Q: What does PBE give for cubic PtAg3 (Pm-3m, #221)?
A: The average v_F is 8.540 10⁵ m/s, the free-carrier plasma energy averaged over all directions is 6.771 eV and the direction-averaged ρλ is 10.66 10⁻¹⁶ Ω m².

Q: What does PBEsol give for monoclinic GeSi3 (C2, #5) (-1.5% biaxial strain parallel to (001)) (remark: without LO-TO splitting)?
A: The highest-frequency Γ mode without LO–TO splitting is 527 cm-1.
Measurements on Si0.75Ge0.25 (diamond-type random alloy, Fd-3m) find a highest zone-centre phonon of 502 cm⁻¹ (film, 300 K, Raman scattering).

Q: What does rev-vdW-DF2 give for tetragonal Al2SrTe4 (I422, #97)?
A: The bulk modulus B is 29 GPa.

Q: What does WC give for hexagonal TaSiC2 (P6_3mc, #186)?
A: The total density of states (TDOS) at E_F is 0.369 states/eV per atom.

Task: estimate the revPBE result for tetragonal Ti2NiRu (P4/mmm, #123) (pressure: 6 GPa).
Answer: calculated VBM–CBM gap 0.0 eV

Q: What does BLYP+D3(BJ) give for monoclinic AlGaO3 (Cm, #8)?
A: The orientationally averaged effective hole mass (harmonic average) is 3.464 m₀.

Q: What does rVV10 give for 2H-molybdenum(IV) telluride (P6_3/mmc, #194)?
A: The lattice constant a is 3.598 angstrom, the lattice constant c is 14.23 angstrom, the ρ is 7.310 g/cm³, the mean NN distance is 2.765 angstrom, the minimum distance from Mo to its nearest neighbors is 2.765 angstrom and the first-shell Mo bond distance (max.) is 2.765 angstrom.
In experiments on MoTe2 (P63/mmc), a = 3.52, c = 13.91 Å (single crystal, 100 K, single-crystal X-ray diffraction) and the density is 7.7 g/cm³.

Task: estimate the PET-OMat-S (machine-learned potential) result for hexagonal SnLa2 (P6_3/mmc, #194).
Answer: lowest ω_opt(Γ) (< 0 if imaginary) 59.34 cm-1

Task: estimate the PBE result for B2 TiCu (Pm-3m) (started as CsCl type).
Answer: formation energy from the elements 0.0 eV/atom
Experimentally, TiCu (P4/nmm) has a formation enthalpy of -22.2 kJ/mol (powder, calorimetry).

Q: What does PBEsol give for cubic C (carbon) (Fd-3m, #227) (pressure: 6 GPa)?
A: The average volume per atom is 6 Å3/atom.
As measured, C (Fd-3m) at ambient pressure has a volume of 5.67 Å³/atom (303 K, diffraction).

Task: estimate the PBEsol result for BAl3N4 (Cm).
Answer: orientationally averaged effective hole mass (harmonic average) 0.819 m₀

Task: estimate the r2SCAN result for Cu2MnAlO5 (P63/mmc).
Answer: max. atomic spin moment m_s 3.790 μB

Q: What does PBE give for monoclinic Ti2SiO6 (C2, #5) (-3% [001] uniaxial strain)?
A: The orientationally averaged effective hole mass (harmonic average) is 2.035 m₀.

Q: What does SCAN give for Cu2GeSe3 (Cm) (remark: doubtful: it includes the strain energy of another functional's geometry)?
A: The energy relative to the ordered Imm2 structure is 61.43 meV atom⁻¹.

Q: What does PBEsol give for trigonal SnEuN2 (P3m1, #156) (remark: doubtful)?
A: The near-E_F spin polarization is 89.12 %.

Task: estimate the r2SCAN result for orthorhombic VTiGe4 (F222, #22) (biaxially strained by -2.4% in the (001) plane, cell otherwise fixed).
Answer: calculated VBM–CBM gap 0.0 eV

Task: estimate the GFN1-xTB (tight binding) result for a two-dimensional (2D) nanosheet of ZrSSe (biaxial strain ε_∥ = +2%).
Answer: calculated VBM–CBM gap 0.8 eV

Task: estimate the PBE+D3(BJ) result for tetragonal BiAgO2 (P4mm, #99) (pressure: 3 GPa).
Answer: average volume per atom 14 Å3/atom

Task: estimate the PBE+D3(BJ) result for HfPtS4 (P2/m) (remark: without LO-TO splitting).
Answer: highest-frequency Γ mode without LO–TO splitting 347 cm-1

Task: estimate the MACE-MPA-0 (machine-learned potential) result for orthorhombic GeTi2O6 (C222, #21).
Answer: average volume per atom 19 Å3/atom

Q: What does MACE-MPA-0 (machine-learned potential) give for monoclinic Ni3Pd (C2/m, #12)?
A: The formation energy from the elements is 0.0 eV/atom.

Task: estimate the SevenNet-l3i5 (machine-learned potential) result for HgBiO2 (P63/mmc) (remark: without LO-TO splitting).
Answer: highest-frequency Γ mode without LO–TO splitting 390 cm-1

Q: What does SCAN give for tetragonal LuLaMgO4 (I4mm, #107)?
A: The average volume per atom is 12 Å3/atom.

Task: estimate the PBE result for tetragonal AlGaP2 (P-4m2, #115) (+1% biaxial strain parallel to (001)).
Answer: (001) out-of-plane strain -0.915 %